Computed values

With mTASK, we obtain for monoclinic HgGa2S2Se2 (C2) (under 3 GPa) a calculated band-gap energy of 2.51 eV.

With GGA-PBEsol, we obtain for trigonal ZnS (P3m1) (under biaxial strain of -1% in the (10-10) plane) a calculated band-gap energy of 2.14 eV. Experimentally, unstrained ZnS (β, F-43m) has a band gap of 3.66 eV.

With SG4, we obtain for tetragonal VMoN (P4/nmm) (at the lattice parameters of TaMoN) a calculated band-gap energy of 0.00 eV.

With OFR2, we obtain for rhombohedral SiP (R3m) ([1-100] axis strained uniaxially by +1%) a calculated band-gap energy of 0.25 eV. Experiment gives unstrained SiP (Cmc21) a band gap of 1.71 eV.

With HSE, we obtain for orthorhombic BaMg2O3 (Immm) a calculated band-gap energy of 4.75 eV.

With r²SCAN, we obtain for Hf5NbPd2 (I4/mmm) a calculated band-gap energy of 0.00 eV.

Calculations on rhombohedral Ga7P3As2Sb2 (R3m) (sheared by +1.2% between the [11-20] and [0001] axes) with GGA-PBEsol yield a calculated band-gap energy of 0.00 eV.

Calculations on Li2ZrGeN2O2 (Pmm2) with HSE yield a calculated band-gap energy of 2.00 eV.